Simulation summary

Crystal & Symmetry & Case & Method & Remark & Result & measured \\
\hline
paraguanajuatite (Bi$_{2}$Se$_{3}$) & - & sheet, 3L & LDA (VWN) & - & calculated lowest direct bandgap 0.320 eV & Bi2Se3 (tetradymite-type layered, R-3m): optical gap = 0.63 eV (few layers, film, 3 layers, optical absorption) \\
Mg$_{3}$Cd$_{3}$S$_{3}$Te$_{2}$Se(10$\bar{1}$0) surface & P31m & 19.5 Å slab & HSE06@PBE & - & calculated band-gap energy 2.2 eV & - \\
Li & - & (0001) film, thickness of about 10 Å, with substitution of the outermost Li by Sc & DFT-PBEsol & - & average DOS within approximately ±0.2 eV of the Fermi level 1.375 states/eV per atom & - \\
iron platinum silicide (FePtSi$_{4}$) & R$\bar{3}$m & (11$\bar{2}$0) surface, 7.6 Å slab & DFT-PBE & doubtful & average DOS within approximately ±0.2 eV of the Fermi level 0.516 states/eV per atom & - \\
intermetallic FeCoPd$_{2}$ & Pmmm & - & DFT-PBE & - & net spin moment 1.4 μB/atom & - \\
thortveitite (Sc$_{2}$Si$_{2}$O$_{7}$) & C2/m & (110) surface, 5.1 Å slab & DFT-PBEsol & - & surface energy σ 1.0 J/m² & - \\
NbMoS$_{2}$Se$_{2}$ & P3m1 & neutral Se-site vacancy (next to 3 Nb), supercell of 24 atoms & r²SCAN+D3(BJ) & - & mean outward displacement of first-shell atoms from the defect site 0.146 angstrom; maximum host-atom displacement 0.375 angstrom & - \\
Ga3AlO6 & Cm & neutral O vacancy (site 3 of 6), 40-atom cell, from the pure elements & SevenNet-l3i5 (machine-learned potential) & - & formation enthalpy 5.1 eV & - \\
thortveitite-type Mg$_{2}$As$_{2}$O$_{7}$(110) surface & - & 10.2 Å slab & r²SCAN+rVV10 & - & calculated band-gap energy 4.1 eV & - \\
Al2AsSb & Pmn21 & - & DFT-PBE & - & aggregate shear-wave velocity V$_{S}$ 2.935 km/s; Debye characteristic temperature from elastic data 324.7 K & - \\
NaCl-type HfC(110) surface & - & 6.5 Å slab & DFT-PBEsol & - & average DOS within approximately ±0.2 eV of the Fermi level 0.249 states/eV per atom & - \\
Ga$_{3}$NAs$_{2}$ & Imm2 & - & DFT-PBE & - & volume 19 Å³/atom & - \\
SiGe(110) surface & Imm2 & H-terminated 10.3 Å slab & DFT (LDA) & - & valence band maximum below the vacuum level 4.6 eV & - \\
indium gallium selenide (InGaSe$_{2}$) & Pm & - & DFT (LDA) & doubtful: the gap is so narrow that the bands may be inverted & conduction-band effective mass 0.06 m_e & - \\
lead tin selenide (Pb$_{4}$SnSe$_{5}$) & I4/mmm & (110) surface, 6.1 Å slab & DFT (r2SCAN) & doubtful: it includes the strain energy of another functional's geometry & surface energy σ 0.2 J/m² & - \\
platinum palladium silicide (PtPdSi$_{2}$) & Pmn2$_{1}$ & (100) surface, 3.5 Å slab & DFT-PBEsol & - & surface energy σ 1.4 J/m² & - \\